| Crystal | Symmetry | System | Theory | V/N [Å^3/atom] | measured |
|---|---|---|---|---|---|
| Cr2Se2S | P-1 | - | r²SCAN+rVV10 | 18.8 | - |
| K3CoSn4 | Pmmn | - | DFT-r2SCAN | 35.6 | - |
| Li2Au5Al | Pbam | - | DFT-r2SCAN | 15.8 | - |
| K2BaSrO3 | P2_1/m | NM calculation | DFT-r2SCAN | 25.1 | - |
| NaAlGe | Pnma | - | HSEsol | 19.8 | NaAlGe (P4/nmm): volume 21.46 Å³/atom (diffraction) |
| Ag4O(SeO4) | I-4 | - | DFT-HSE06 | 17.0 | - |
| MnInO(AsO4) | C2/c | - | DFT-r2SCAN | 13.4 | - |
| BaSi2 | P4332 | - | r²SCAN+rVV10 | 25.2 | BaSi2 (P-3m1): volume 25.20 Å³/atom (diffraction) |